When Si (Fd-3m) is measured, the smallest direct gap is 3.4 eV (298 K, at Γ). Calculations on hexagonal diamond silicon with PBE0 yield a computed minimum direct band gap of 2.493 eV.

In experiments on VN (Fm-3m) at ambient pressure, the volume is 8.82 Å³/atom (293 K, diffraction). Calculations on hexagonal vanadium nitride (VN) (No. 194) (at 9 GPa) with GFN1-xTB (tight binding) yield a cell volume per atom of 7.2 Å3/atom.

With r2SCAN meta-GGA, we obtain for trigonal Ni₂MgO₃ (No. 164) (-3% biaxial strain parallel to (0001)) a highest spin moment of any atom of 1.663 μ_B.

With PET-OMAD-S+D3(BJ) (machine-learned potential), we obtain for monoclinic TiGeSiN₄ (No. 6) a modulus of rigidity (Hill average) of 50.30 GPa, a Young's modulus (Voigt–Reuss–Hill average) of 130.7 GPa, a Poisson's ratio (Voigt–Reuss–Hill average) of 0.300, an aggregate compressional wave velocity VP of 6.544 km/s, a transverse acoustic velocity vT in polycrystalline form of 3.501 km/s and a θD from elastic constants of 510.9 K.

Calculations on orthorhombic Ni₃Ru₃Fe₂ (No. 47) (uniaxially strained by +1.2% along [010]) with GGA-PBE yield a computed band gap of 0.00 eV.

With GGA-PBE, we obtain for hexagonal Ru₃LaSi₂ (No. 191) a ΔHf of -0.60 eV atom⁻¹.

With r2SCAN+rVV10, we obtain for CdMgO2 (P4/nmm) a cell volume per atom of 12.9 Å3/atom.

With GGA-PBEsol, we obtain for cubic PbSnBa₂O₆ (No. 225) (+0.8% biaxial strain parallel to (110)) a mass per unit volume of 7.723 g/cm3, an average distance from each atom to its closest neighbor of 2.248 Å, a d_min(O–first shell) of 2.057 Å, a distance from O to its farthest first-shell neighbor of 2.166 Å and an ε⊥ (normal to the (110) plane) of -0.529 %.

With LAK, we obtain for orthorhombic phosphorus pentasulfide (P₂S₅) (No. 43) an effective mass of electrons of 0.64 mₑ.

With MACE-MPA-0 (machine-learned potential), we obtain for tetragonal InAgPt₆ (No. 123) (remark: without LO-TO splitting) a highest optical phonon frequency at Γ of 171 cm^-1.

Calculations on TiVO4 (I-4m2) with DFT-LDA yield a highest spin moment of any atom of 1.036 μ_B.

Calculations on a sheet of AsSbSeTe₂ with GGA-PBE (remark: doubtful) yield a mean 2D Young's modulus of 7.63 N/m.